First-principles data

r2SCAN meta-GGA gives HgCd₂F₆ (space group P3̄m1) (+3% biaxial strain in the (0001) plane) (remark: doubtful) a hole effective mass mh* harmonically averaged over directions of 7.689 m0.
DFT (PBEsol) predicts that AlCu (space group Pm3̄m) has a density of 5.811 g/cc, a mean NN distance of 2.561 angstrom, a cell length a of 2.958 angstrom and a mean Cu-site bond distance (CN = 8) of 2.561 angstrom. Measurements on AlCu (η, C2/m) find a density of 5.31 g/cm³.
DFT (PBE) predicts that Mn₂NBr (space group R3̄m) (remark: not the ground state) has a cell volume per atom of 13.6 Å^3/atom.
PET-OMAD-S (machine-learned potential) gives WTiLi₂O₆ (space group R3) (-2.25% uniaxial strain along [0001], other dimensions held) an E(ε) − E(0) of 3.883 meV atom⁻¹ and a uniaxial tensile stress (negative in compression) of -5.644 GPa.
r2SCAN meta-GGA predicts that SnGe₃Te₄ (space group R3m) has a lowest ω_opt(Γ) (< 0 if imaginary) of 45.41 cm-1.
rVV10 predicts that BN (space group Fmm2) (remark: without LO-TO splitting) has a highest-frequency Γ mode without LO–TO splitting of 1323 cm-1. As measured, BN (hexagonal, AA' stacking, P63/mmc) has a highest zone-centre phonon of 1367 cm⁻¹ (infrared spectroscopy).
MACE-MPA-0 (machine-learned potential) predicts that Sn₄NiAu₃ (space group Pmma) has a formation enthalpy of -0.18 eV atom⁻¹.
r2SCAN meta-GGA gives BiAgO₂ (space group R3̄m) a GH of 18.93 GPa, a Hill-averaged Young's modulus of 53.39 GPa, an elastic stiffness constant C11 of 126.2 GPa, an elastic stiffness constant C12 of 63.47 GPa and an elastic stiffness constant C13 of 86.65 GPa.